DFT results

When garnet-type Co₃Al₂Si₃O₁₂ is calculated with revPBE, the mean atomic volume is 9.9 A^3/atom. In the lab, Co3Al2Si3O12 (Ia-3d) shows a volume of 9.41 Å³/atom (diffraction).

When EuCd₂P₂ (P3̄m1, No. 164) is calculated with B3LYP, the mean atomic volume is 24.8 A^3/atom.

When demicheleite-(Br) (BiSBr) (Pnma, No. 62) is calculated with BLYP (remark: it relaxed far from the starting structure), the mean atomic volume is 41.8 A^3/atom. In the lab, BiSBr (Pnma) shows a volume of 26.00 Å³/atom (diffraction).

When stage-1 RbC₈ is calculated with BLYP, the mean atomic volume is 14.3 A^3/atom.

When Ni2TiSn (Fm-3m) is calculated with rev-vdW-DF2, the mean atomic volume is 14.1 A^3/atom. Experimentally, Ni2TiSn (Fm-3m) has a volume of 14.11 Å³/atom (diffraction).

We ran vdW-DF-cx on BaAg₂SnS₄ (I222, No. 23) and found that its mean atomic volume is 24.4 A^3/atom. In experiments on BaAg2SnS4 (I222), the volume is 24.78 Å³/atom (diffraction).

We ran r2SCAN+D3 on alpha-MnSO₄ (remark: D3 may have made this false) and found that its mean atomic volume is 11.8 A^3/atom. Experiment gives it a volume of 12.09 Å³/atom (diffraction).

We ran DFT-PBE on K₃CdB₅O₁₀ (P2₁/c, No. 14) (remark: it relaxed far from the starting structure) and found that its mean atomic volume is 15.0 A^3/atom. Measurements on K3CdB5O10 (P21/c) find a volume of 13.75 Å³/atom (296 K, diffraction).

When zinc-blende BeSe (F-43m) is calculated with OFR2, the mean atomic volume is 17.1 A^3/atom.

We ran HSE06+D3 on KAl₃(SO₄)₂(OH)₆ (R3̄m, No. 166) and found that its mean atomic volume is 9.1 A^3/atom. Measurements on KAl3(SO4)2(OH)6 (R-3m) find a volume of 9.32 Å³/atom (diffraction).

We ran r2SCAN+D4 on CsInTe₂ (C2/c, No. 15) and found that its mean atomic volume is 43.7 A^3/atom. In the lab, it shows a volume of 42.56 Å³/atom (293 K, diffraction).

When CrOCl (Pmmn, No. 59) is calculated with r2SCAN+D3, the mean atomic volume is 15.8 A^3/atom.